LiGaSi in F-43m was studied in derived from AMSET without the carriers' screening of phonons (r2SCAN's bands fitted to HSE06's, with spin-orbit coupling), and from the phonons' Boltzmann equation (r2SCAN), where its peak figure of merit with electrons at 600 K for the lattice scaled from 300 K equals 0.658.
Within r2SCAN+rVV10, a (11-20)-oriented Nb8Fe surface in R-3 is found to have a surface energy of 2.74 J/m².
NaCdBi in Pnma was studied in r2SCAN+rVV10, where its energy of formation equals -0.32 eV per atom.
a (110)-oriented RbAuTe2 surface in P4/mbm was studied in r2SCAN+rVV10, where its surface energy equals 0.31 J/m².
Within PBEsol, with HSE06's band energies, Be2GeSiP4 in I-4 is found to have an acoustic phonons' share of the electrons' resistance, to the nearest 5% of 5 %, a momentum relaxation time of electrons of 190 fs, an electron mobility from full matrix elements, along the best axis of 950 cm²/(V s), a size of the Seebeck coefficient with 10¹⁸ electrons per cm³, by that model of 310 μV/K, an electrons' density-of-states mass on HSE06's bands of 0.35 mₑ and an electron mobility in the basal plane, where the crystal is tetragonal, trigonal or hexagonal of 940 cm²/(V s).
a (011)-oriented Cr3Rh7 surface in Amm2 was studied in DFT (r2SCAN), where its surface energy equals 2.51 J/m².
Within an optimally tuned hybrid (PBE-based), KNbO(P2O7) in P21/c is found to have a tuned share of exact exchange at short range of 39.4 % and a spread of the Wannier function that it's tuned on of 0.90 Å².
Measurements on InNbO4 (P2/c) find a volume of 11.96 Å³/atom (diffraction). InNbO4 in C2/m was studied in DFT (r2SCAN), where its volume equals 14.3 Å³ per atom.
a (001)-oriented In10SnS14 surface in Pm was studied in DFT (r2SCAN) (remark: may be polar), where its surface energy equals 0.35 J/m².
FeGa2Se4 in P-3m1 was studied in r2SCAN+rVV10, where its shear modulus equals 20 GPa and its Young's modulus equals 52 GPa.
cubic AlAs was studied in a model fitted to full electron-phonon transport (PBEsol, on bands fitted to HSE06's, with spin-orbit coupling), where its peak power factor with holes equals 17 μW/(cm K²).
a (31-1)-oriented Tl8S3Cl2 surface in C2/m was studied in r2SCAN+rVV10 (remark: perhaps lowered by a distortion), where its surface energy equals 0.28 J/m².